{"compound": "hexagonal TiCuBi", "space_group": "P63/mmc, no. 194", "method": "vdW-DF", "density of states N(E) averaged over approximately EF ± 0.2 eV [states/eV per atom]": 0.799, "spin polarisation near the Fermi level [%]": 22.44, "highest spin moment of any atom [μ_B]": 0.904}
{"compound": "CoPb2TeO6", "space_group": "Fm-3m", "method": "WC", "remark": "not the ground state", "density of states N(E) averaged over approximately EF ± 0.2 eV [states/eV per atom]": 0.650, "spin polarisation near the Fermi level [%]": -99.53, "highest spin moment of any atom [μ_B]": 2.541, "experimental value": "CoPb2TeO6 (P21/c): ordered moment = 2.43 μB (for Co, at 5 K, by neutron diffraction, on a powder)"}
{"compound": "trigonal CoIr2", "space_group": "P-3m1, no. 164", "system": "+3% biaxial strain in the (0001) plane, other dimensions held", "method": "r²SCAN", "density of states N(E) averaged over approximately EF ± 0.2 eV [states/eV per atom]": 1.047, "⟨vF⟩ [10⁵ m/s]": 4.459, "spin polarisation near the Fermi level [%]": -22.25, "highest spin moment of any atom [μ_B]": 1.912}
{"compound": "monoclinic Co2AgCu", "space_group": "P2/m, no. 10", "method": "SCAN", "density of states N(E) averaged over approximately EF ± 0.2 eV [states/eV per atom]": 0.483, "⟨vF⟩ [10⁵ m/s]": 4.998, "spin polarisation near the Fermi level [%]": -49.56, "highest spin moment of any atom [μ_B]": 1.926}